Computed values

## ZrSiO4 in F-43m, on the lattice of GeSiO4
PBE0@PBE results
theoretical minimum vertical band gap: 7.418 eV

## LaGdCuO4 in #107, -0.75% biaxial strain parallel to (001)
PBE results
atomic volume: 13.7 Å³/atom

## ZrAu4 in Pnma, +2.25% shear strain between [100] and [010]
PBE results
N(E) within ~0.4 eV of EF: 0.335 states/eV per atom
strain energy Es: 0.791 meV atom⁻¹
shear stress σs: 0.638 GPa

## ordered W0.5Mo0.5Si2 in #3, -1.5% biaxial strain parallel to (001)
HSE06 results
remark: doubtful: it includes the strain energy of another functional's geometry
strain energy Es: 10.61 meV atom⁻¹

## HgZn2O3 in #146
SevenNet-0+D3(BJ) (machine-learned potential) results
elastic tensor component C44: 20.97 GPa

## VTaC2 in #174, pressure: 5 GPa
PBEsol results
relative volume variation: -1.875 %

## NaGaTe2, two-dimensional structure
PBE+SOC results
remark: doubtful
N(E) within ~0.2 eV of EF: 0.315 states/eV per atom

## Ti2MoWCN in #44
SevenNet-l3i5 (machine-learned potential) results
atomic volume: 12.5 Å³/atom

## NaIO2F2 in #63, +1.2% biaxial strain parallel to (010)
PBEsol results
static dielectric constant κ: 8.8

## ordered MgBr1.5I0.5 in #187
LDA results
theoretical band gap: 1.50 eV

## PtAu in #6
LDA results
N(E) within ~0.2 eV of EF: 0.823 states/eV per atom

## BaSnHf2O6 in #38, uniaxial strain ∥ [100]: +1.5%, transverse dimensions constant
PBE results
⟨dNN⟩: 2.166 Å
shortest Ba nearest-neighbour distance: 2.881 Å
maximum first-shell Ba–neighbour separation r_max: 3.093 Å

## LiMnS2 in #12
r2SCAN results
remark: not the ground state
magnetization M: 0.00 μB per atom

## SnO2 in #227
revPBE results
atomic volume: 29.7 Å³/atom
expt.: SnO2 (P42/mnm): volume 11.92 Å³/atom (diffraction)

## CaFe2P2 in #139
PBEsol results
N(E) within ~0.2 eV of EF: 0.411 states/eV per atom

## ordered MoS0.5Se1.5 in #156
MS2 results
remark: doubtful: it includes the strain energy of another functional's geometry
E_f: -0.73 eV per atom